Simulation summary

With r2SCAN, we obtain for tetragonal strontium lanthanum gallate (space group I4mm) a V/N of 13.3 Å³/atom. With r2SCAN, we obtain for RhBO3 (space group R-3c) a V/N of 9.0 Å³/atom. Calculations on orthorhombic BrCaTe2 (space group Cmcm) with r²SCAN+rVV10 yield a crystal density of 5.25 g cm⁻³, a formation energy with respect to competing phases of 74 meV per atom, a crystal binding energy relative to isolated atoms of 3.45 eV/atom and a density of states at the Fermi energy of 0.16 per eV per atom. Calculations on CuZnS4 (space group P21/c) with r²SCAN, from the optical spectrum yield a free-carrier plasma frequency ωp of 3.11 eV. Calculations on orthorhombic K4MgO4Zn (space group I222) (temperature: 300) with r2SCAN yield a r2SCAN BTE 4ph share of heat-carrying phonon scattering at T = 300 K of 21 % and a thermal-conductivity-weighted median phonon mean free path at 300 K from r2SCAN BTE calculations of 3.1 nm. With r2SCAN, we obtain for HfOF2 (space group P4/mmm) an ε∞ of 2.71, a minimum optical phonon frequency at q = 0 of -68 cm-1 and a highest zone-centre phonon wavenumber with the longitudinal-optical (LO) correction of 897 cm-1. Calculations on rhombohedral Br3Cl3Mg2Na2 (space group R3) with r2SCAN yield a V/N of 24.6 Å³/atom. With r²SCAN+rVV10 with independent particles and HSE06's gap, at long wavelengths, we obtain for monoclinic Br4ClCs (space group P21/m) a zero-frequency birefringence at the independent-particle level of 0.714 and an index of refraction n(λ → ∞) at the independent-particle level of 2.10. Calculations on tetragonal PSiV (space group P4/nmm) with r2SCAN yield a maximum zone-center phonon frequency without the nonanalytic correction of 543 cm-1, a wavenumber of the softest optical phonon of 146 cm-1 and an rms vibrational wavenumber of 308 cm-1. With r²SCAN+rVV10, we obtain for hexagonal niobium monotelluride (space group P-6m2) a crystal density of 8.54 g cm⁻³, a formation energy with respect to competing phases of 277 meV per atom, a crystal binding energy relative to isolated atoms of 4.87 eV/atom and a density of states at the Fermi energy of 0.65 per eV per atom. Calculations on orthorhombic Ba2O8SiTi2 (space group Pna21) with r2SCAN yield a crystal density of 4.33 g cm⁻³, a formation energy with respect to competing phases of 43 meV per atom and a crystal binding energy relative to isolated atoms of 6.44 eV/atom. With HSE06, we obtain for monoclinic B2MgO6Sr2 (space group C2/m) a theoretical E_gap of 6.52 eV. When B2MgO6Sr2 (C2/m) is measured, the optical gap is 7.21 eV (single crystal, UV cut-off edge in transmission). With r2SCAN, we obtain for monoclinic AsLu4Nb3O16 (space group C2) a V/N of 11.8 Å³/atom. With HSE06+D3, we obtain for tetragonal scandium oxyiodide (space group P4/nmm) a net spin moment of 0.00 μB per atom. With r2SCAN, we obtain for tetragonal Be3Pt4 (space group P4/mmm) a phonon-limited resistivity at 300 K along the most conductive direction (r2SCAN) of 3.39 micro-ohm cm, a resistivity ratio of the least conductive to the most conductive direction at the r2SCAN level of 1, a phonon-limited resistivity at 77 K from the Ziman formula (r2SCAN) of 0.51 micro-ohm cm, a temperature coefficient of the phonon-limited resistivity at 300 K in r2SCAN of 0.39 % per K, a τ_Drude (300 K, r2SCAN) of 24.4 fs and a r2SCAN plasma frequency of 7.69 eV. Calculations on K2NiF4-type barium orthoplumbate with r²SCAN, of the electrons alone, at long wavelengths yield a refraction index of 2.152 and a birefringence magnitude of 0.025. Calculations on orthorhombic Lu2Pt (space group Pnma) with r²SCAN, for the best-conducting or the mean polarisation yield a lowest plasmon energy for the most conductive or the average polarisation of 13.89 eV. With r²SCAN+rVV10, for the best-conducting or the mean polarisation, we obtain for hexagonal zirconium monotelluride (space group P63/mmc) (remark: above a zero of ε1 at 1.64 eV that is too damped to count) a lowest plasmon energy for the most conductive or the average polarisation of 18.67 eV. With r2SCAN, we obtain for rhombohedral Cd2O3Sr (space group R3m) a net spin moment of 0.00 μB per atom. With r2SCAN, we obtain for SrHgZn (space group P63/mmc) a heat of formation of -0.42 eV/atom. With r²SCAN's bands fitted to HSE06's (with spin-orbit coupling), we obtain for orthorhombic Be4Se5Zn (space group Imm2) (temperature: 300, bands: hse06, carriers: holes, doping: 19) an input bandgap (HSE06+SOC) of 3.25 eV. With r2SCAN, we obtain for SrNiP (space group P63/mmc) a crystal density of 4.95 g cm⁻³, a formation energy with respect to competing phases of 53 meV per atom, a crystal binding energy relative to isolated atoms of 4.23 eV/atom and a density of states at the Fermi energy of 0.68 per eV per atom. With PBEsol, we obtain for hexagonal dimolybdenum nitride (space group P63/mmc) a phonon-limited resistivity along the most conductive direction at 300 K of 24.79 micro-ohm cm, a maximum-to-minimum directional resistivity ratio of 1.16, an electron-phonon resistivity at 77 K in the Ziman approximation of 2.83 micro-ohm cm, a temperature coefficient of the phonon-limited resistivity at 300 K of 0.40 % per K, a Drude relaxation time at 300 K of 6.0 fs and a DFT-PBEsol intraband plasma frequency of 5.47 eV. With r2SCAN, we obtain for trigonal Al2Ge2Sr (space group P-3m1) a theoretical E_gap of 0.00 eV.